First-principles data

rock-salt NaCl [Fm-3m] (at 4 GPa) was studied in LDA (VWN), where its calculated minimum direct energy gap equals 5.277 eV. In experiments on NaCl (NaCl structure, Fm-3m) at ambient pressure, the band gap is 8.5 eV (approximate value).
Within DFT-PBE, NaLiS [F-43m, #216] is found to have a transverse wave speed cT in a polycrystalline solid of 2.600 km/s and a Debye temperature derived from elastic moduli of 320.3 K.
Within PET-OMAD-S (machine-learned potential), YGaN2 [P-4m2, #115] (-2% biaxial strain in the (001) plane) is found to have a mean atomic volume of 14 Å³ per atom.
BaAlGeH [P3m1] was studied in DFT-PBEsol, where its a-axis length equals 4.328 Å, its cell length c equals 5.092 Å, its density equals 4.785 g cm⁻³, its mean nearest-neighbour (NN) spacing equals 2.148 Å and its average nearest-neighbor distance around Ge (CN = 3) equals 2.535 Å. Experimentally, it has a = 4.345 Å (powder diffraction).
Al [Fm-3m] (-1% biaxial strain in the (110) plane) was studied in DFT-PBEsol, where its electronic density of states near the Fermi level (within about 0.2 eV) equals 0.402 states/eV per atom, its average vF equals 14.34 10⁵ m/s, its ħω_p (directional average) equals 12.44 eV and its ρ × λ (directional average) equals 5.016 10⁻¹⁶ Ω m². In the lab, unstrained Al (Fm-3m) shows a plasma energy of 14.8 eV and a product of resistivity and mean free path of 7.6 10⁻¹⁶ Ω m² (single crystal, by Fuchs' model, residual resistivity against thickness).
NiAs-type NiSb (at 15 GPa) was studied in DFT-PBEsol, where its electronic density of states near the Fermi level (within about 0.2 eV) equals 0.414 states/eV per atom, its ħω_p (directional average) equals 6.730 eV, its unscreened plasma energy in the basal plane equals 6.941 eV, its c-axis Drude plasma frequency equals 6.286 eV, its ρ × λ (directional average) equals 9.706 10⁻¹⁶ Ω m² and its bulk resistivity × MFP, basal plane equals 9.407 10⁻¹⁶ Ω m².
Within DFT-PBEsol, Be3CdTe4 [P-43m] is found to have a B0 of 55 GPa.
Within DFT-PBEsol, ordered Cd0.5Zn0.5S [R3m, #160] is found to have an arithmetic mean of the Voigt and Reuss shear moduli of 23.44 GPa, a Young's modulus (Voigt–Reuss–Hill average) of 63.13 GPa, a C11 of 102.5 GPa, a C12 of 49.61 GPa and a C13 of 47.78 GPa.